Computed values

Within LDA, Ge1 N8 Si3 Sn2 in Pm, no. 6 (remark: doubtful) is found to have a hole eff. mass (directional harmonic avg.) of 2.161 m0. Within PBEsol, Na3AgO3 in P42/mnm (remark: doubtful) is found to have a hole eff. mass (directional harmonic avg.) of 2.924 m0. Cd1 Ge1 Mg1 O6 Sn1 in R3, no. 146 (+2% [11̄00] uniaxial strain, lateral dimensions fixed) was studied in RPBE, where its hole eff. mass (directional harmonic avg.) equals 2.091 m0. Within r2SCAN, cubic cesium lead bromide is found to have a hole eff. mass (directional harmonic avg.) of 0.175 m0. As measured, CsPbBr3 (Pnma) has a hole mass of 0.26 m_e (angle-resolved photoelectron spectroscopy). Within LDA, Ga2 N3 Y1 in P3̄m1, no. 164 (in the YSc₂N₃ lattice) is found to have a hole eff. mass (directional harmonic avg.) of 0.638 m0. CsHgAs3O6 in R3 was studied in r2SCAN, where its hole eff. mass (directional harmonic avg.) equals 0.932 m0. Within PBEsol, Ge3Si3N8 in Pm is found to have a hole eff. mass (directional harmonic avg.) of 1.281 m0. Within r²SCAN+rVV10, La2BiAl3O9 in P-3m1 (remark: doubtful) is found to have a hole eff. mass (directional harmonic avg.) of 1.329 m0. Within r²SCAN+rVV10, Ga2 Ge4 O11 in P1̄, no. 2 (in the In₂Ge₄O₁₁ lattice) is found to have a hole eff. mass (directional harmonic avg.) of 3.900 m0. C1 O6 Sn2 in C2, no. 5 was studied in r2SCAN (remark: doubtful), where its hole eff. mass (directional harmonic avg.) equals 3.900 m0. Within vdW-DF-C09, Cd1 Se2 Zn1 in P6₃mc, no. 186 (-3% (0001) biaxial strain) is found to have a hole eff. mass (directional harmonic avg.) of 0.222 m0. tetragonal Ruddlesden-Popper Sr₃Hf₂O₇ (+2% [110] uniaxial strain, lateral dimensions fixed) was studied in PBEsol, where its hole eff. mass (directional harmonic avg.) equals 1.374 m0, its strain energy E_s equals 4.204 meV atom⁻¹ and its uniaxial stress (tension positive) equals 4.869 GPa. Within PBE, Ga3Al3As5Sb in Cm (+2% biaxial strain in the (001) plane) (remark: doubtful: the gap is so narrow that the bands may be inverted) is found to have a hole eff. mass (directional harmonic avg.) of 0.086 m0. Within LDA, rock-salt barium oxide in Fm3̄m, no. 225 (under 2 GPa) is found to have a hole eff. mass (directional harmonic avg.) of 0.895 m0. Al3P2As in P3m1 (+2.4% biaxial strain in the (0001) plane) was studied in LDA, where its hole eff. mass (directional harmonic avg.) equals 0.303 m0, its strain energy E_s equals 13.24 meV atom⁻¹ and its direction-averaged in-plane stress σ_ip (positive for tension) equals 4.114 GPa. CaF2 in Fm-3m (-0.5% biaxial strain in the (001) plane) was studied in PBEsol (remark: doubtful), where its hole eff. mass (directional harmonic avg.) equals 1.940 m0.